Simulation summary

At the r2SCAN level, Sc₃P₂ in Pnma shows a mean atomic volume of 18.9 Å3/atom.
At the r2SCAN level, ThCr2Si2-type LaCo2P2 in I4/mmm shows a mean atomic volume of 15.9 Å3/atom.
According to r2SCAN+U, CaNi₃P₄O₁₄ in P2₁/c has a mean atomic volume of 11.0 Å3/atom.
At the r2SCAN level, YAsSe in Pnma shows a mean atomic volume of 22.5 Å3/atom.
At the r2SCAN level, Nb5N6 in P63/mcm shows a mean atomic volume of 11.1 Å3/atom. In experiments on it, the volume is 11.02 Å³/atom (diffraction).
At the r2SCAN+rVV10 level, orthorhombic calcium chloride in Pnnm shows a mean atomic volume of 27.4 Å3/atom. When it is measured, the volume is 28.09 Å³/atom (diffraction).
At the r2SCAN level, Sc₂O₂Se in P6₃/mmc shows a mean atomic volume of 14.3 Å3/atom.
According to r2SCAN, L12 Ir₃Ta in Pm3̄m has a mean atomic volume of 14.8 Å3/atom. Experimentally, it has a volume of 14.70 Å³/atom (diffraction).
According to r2SCAN, YbAl3(BO3)4 in R32 has a mean atomic volume of 8.9 Å3/atom. In experiments on it, the volume is 8.88 Å³/atom (diffraction).
At the r2SCAN level, chalcopyrite SnBeP₂ shows a mean atomic volume of 19.9 Å3/atom.
At the r2SCAN+rVV10 level, CsYZnTe3 in Cmcm shows a mean atomic volume of 35.6 Å3/atom. As measured, it has a volume of 35.46 Å³/atom (153 K, diffraction).
According to r2SCAN, Mg3WO6 in R-3 has a mean atomic volume of 10.9 Å3/atom.
According to r2SCAN, tugtupite (AlBeNa₄Si₄O₁₂Cl) has a mean atomic volume of 14.3 Å3/atom. Experiment gives it a volume of 14.33 Å³/atom (338 K, diffraction).
At the r2SCAN level, fluorite-type scandium dihydride shows a mean atomic volume of 9.0 Å3/atom. Experiment gives ScH2 (Fm-3m) a volume of 9.12 Å³/atom (diffraction).
According to r2SCAN+U, CoBaF₆ in C2/m has a mean atomic volume of 13.6 Å3/atom.
At the r2SCAN+U level, V₆Fe₄Mg₃O₂₄ in P1̄ shows a mean atomic volume of 12.5 Å3/atom.
According to r2SCAN+rVV10, thallium tetrachlorogallate (TlGaCl₄) in Pnma has a mean atomic volume of 28.4 Å3/atom.
At the r2SCAN+rVV10 level, CdAg₂SiTe₂Se₂ in C2 shows a mean atomic volume of 27.9 Å3/atom.
According to r2SCAN, Ti₆CN₅ in C2/m has a mean atomic volume of 9.6 Å3/atom.
At the r2SCAN level, IrHfSr₂O₆ in C2/m shows a mean atomic volume of 12.9 Å3/atom.
According to r2SCAN, NbLi₇O₆ in R3 has a mean atomic volume of 9.1 Å3/atom.
According to r2SCAN, calcite-type AlBO3 in R-3c has a mean atomic volume of 7.9 Å3/atom. Measurements on it find a volume of 7.91 Å³/atom (diffraction).
According to r2SCAN, Ti₂SbP in P6₃/mmc has a mean atomic volume of 18.0 Å3/atom.
According to r2SCAN, Nb2CuC in P63/mmc has a mean atomic volume of 14.0 Å3/atom.
According to r2SCAN, KGeON in Pca2₁ has a mean atomic volume of 15.2 Å3/atom.
At the r2SCAN level, BaSm2O4 in Pnma shows a mean atomic volume of 16.6 Å3/atom.
At the r2SCAN level, Mo₂BaTl₂O₈ in R3̄m shows a mean atomic volume of 18.0 Å3/atom.
At the r2SCAN+U level, V₄Sr₄O₁₁ in Pm shows a mean atomic volume of 12.4 Å3/atom.
According to r2SCAN+rVV10, Pb₅CaBr₁₂ in C2/m has a mean atomic volume of 34.6 Å3/atom.
According to r2SCAN+U, RuCoBiO₆ in P312 has a mean atomic volume of 11.6 Å3/atom.
According to r2SCAN+rVV10, Sr₄BaTe₅ in I4/mmm has a mean atomic volume of 38.4 Å3/atom.
At the r2SCAN level, thorium silicate (ThSiO₄) in I4₁/amd shows a mean atomic volume of 13.5 Å3/atom. Experimentally, ThSiO4 (I41/amd) has a volume of 13.43 Å³/atom (diffraction).